Bi1 Mg1 (space group P-6m2), +2% (0001) biaxial strain, out-of-plane dimension fixed | DFT (r2SCAN) (remark: doubtful: it relaxed to a cell whose proportions differ from the given one's by over 8%) | lowest ω_opt(Γ) (< 0 if imaginary): 124.3 cm-1
Au2 Hg1 In1 (space group P-6m2), P = 0.5 GPa | PET-OMat-S (machine-learned potential) | volume per atom: 24 A^3/atom
ordered Ge0.75Si0.25 (space group R3m), -2.4% (11-20) biaxial strain | DFT (PBE) | calculated E_g (direct): 0.160 eV
TiWZn6 (space group P4/mmm), +2% biaxial strain in the (001) plane | PET-OMat-S (machine-learned potential) | strain-induced change in total energy: 6.419 meV per atom | half-trace of the in-plane stress tensor (compression negative): 3.453 GPa
6H-SiC (space group P63mc) | DFT (PBEsol) | volume per atom: 10 A^3/atom [lab value: volume 10.36 Å³/atom (6-layer polytype, diffraction)]
Co1 Cu5 (space group P-3m1) | MACE-MPA-0 (machine-learned potential) | volume per atom: 12 A^3/atom
Au1 Fe4 In1 Se8 (space group F-43m) | MACE-MPA-0 (machine-learned potential) | volume per atom: 21 A^3/atom
PtNiS2 (space group Pmmm) | SCAN | calculated bandgap: 0.0 eV
Ta1 W2 (space group Fmmm), +1.5% (001) biaxial strain | EAM (force field) | volume per atom: 17 A^3/atom
ordered Sc0.5Al0.5N (space group R-3m) | DFT (LDA) | calculated E_g (direct): 2.462 eV
Zr3Cu2Zn (space group Fd-3m), at 6 GPa | DFT (PBEsol) | density of states within about 0.4 eV of the Fermi energy: 0.956 states/eV per atom
In3B2As5 (space group R3m) | PET-OMat-S (machine-learned potential) | lowest ω_opt(Γ) (< 0 if imaginary): 28.93 cm-1